Computed values

hexagonal NbMoTe$_4$ (niobium molybdenum telluride) [P-6m2] was studied in rVV10, where its mean density of states in a window of roughly ±0.2 eV centred on E$_F$ equals 0.551 states/eV per atom.

In the lab, unstrained NaFeAs (tetragonal 111-type, P4/nmm) shows a = 3.947 Å. Within DFT-PBE, NaFeAs [P4/nmm] (+1% uniaxial strain along [001]) (remark: doubtful) is found to have a unit-cell parameter a of 3.919 Å, a lattice parameter c of 6.962 Å, a mass per unit volume of 4.776 g cm⁻³, an average nearest-neighbor distance of 2.558 Å, a shortest Na nearest-neighbour distance of 2.991 Å and a maximum first-shell bond length around sodium of 3.270 Å.

Within DFT-r2SCAN, Hf4ZrN5 [R-3m] is found to have a mean density of states in a window of roughly ±0.2 eV centred on E$_F$ of 0.318 states/eV per atom.

Si2GeSn [Pmm2] was studied in DFT-PBEsol, where its maximum first-shell bond length around germanium equals 2.595 Å.

hexagonal AsCl$_2$KMo [P-6m2] (lattice fixed to that of KTiAsCl$_2$) was studied in DFT-PBE, where its mean density of states in a window of roughly ±0.2 eV centred on E$_F$ equals 0.195 states/eV per atom, its spin polarization near the Fermi level equals -9.87 % and its largest atomic spin magnetic moment equals 1.313 Bohr magnetons.

Within PET-OMat-S (machine-learned potential), tetragonal K$_2$TaNbO$_6$ (potassium tantalum niobium oxide) [P4/mmm] (+1% (001) biaxial strain) is found to have an atomic volume of 13.4 Å³ per atom.

Experiment gives unstrained S3SbTl3 (R3m) a highest zone-centre phonon of 326 cm⁻¹ (powder, 77 K, infrared absorption). rhombohedral S$_3$SbTl$_3$ [R3m] (uniaxially strained by +0.75% along [11-20]) was studied in DFT-PBEsol (remark: without LO-TO splitting), where its maximum zone-center phonon frequency (no LO-TO splitting) equals 304 1/cm.

Within DFT-PBE, rhombohedral Ru$_3$WO$_8$ (ruthenium tungsten oxide) [R-3] (+2.4% biaxial (0001) strain at constant perpendicular cell length) is found to have a computed band-gap energy of 0.00 eV.

Within SCAN, orthorhombic Ge$_6$PbSi [Amm2] (uniaxially strained by +1.6% along [010]) (remark: doubtful: the k-mesh, or the interpolation on it, may be too coarse) is found to have a mean density of states in a window of roughly ±0.2 eV centred on E$_F$ of 0.082 states/eV per atom.

monoclinic GeN$_8$Si$_2$Sn$_3$ [Pm] (-1.5% (001) biaxial strain) was studied in DFT-PBEsol, where its maximum first-shell bond length around tin equals 2.088 Å and its relative change in the (001) interplanar spacing equals 1.206 %.

KCdSb [P4/nmm] (+0.75% uniaxial strain along [110]) was studied in DFT-r2SCAN (remark: doubtful), where its frequency of the lowest Γ-point optical mode (negative values denote imaginary frequencies) equals 25.18 1/cm.

trigonal N$_2$SiZn [P3m1] (+1.2% (0001) biaxial strain) was studied in PET-OMAD-S (machine-learned potential), where its frequency of the lowest Γ-point optical mode (negative values denote imaginary frequencies) equals 190.4 1/cm.

Experimentally, unstrained NiO (Fm-3m) has a volume of 9.08 Å³/atom (diffraction). Within rigid-ion Morse (force field), rhombohedral NiO (nickel oxide) [R-3m] (+1% (11-20) biaxial strain) is found to have an atomic volume of 9.3 Å³ per atom.

monoclinic Ti$_2$TaNb$_2$N$_5$ (titanium tantalum niobium nitride) [C2/m] was studied in SevenNet-l3i5 (machine-learned potential), where its frequency of the lowest Γ-point optical mode (negative values denote imaginary frequencies) equals 71.24 1/cm.

cubic Li$_3$Ga intermetallic [Fm-3m] was studied in PET-OMat-S (machine-learned potential), where its VRH shear modulus G equals 15.33 GPa, its isotropic Young's modulus in the Voigt–Reuss–Hill (VRH) scheme equals 38.57 GPa, its elastic stiffness coefficient c$_{11}$ equals 35.15 GPa, its elastic stiffness coefficient c$_{12}$ equals 22.25 GPa, its elastic stiffness coefficient c$_{44}$ equals 27.01 GPa and its polycrystalline Poisson's ratio ν (Hill average) equals 0.258.

Within PBEsol+D3, monoclinic HILi$_6$S$_2$ [C2] (-1.5% (001) biaxial strain) is found to have an atomic volume of 17.0 Å³ per atom.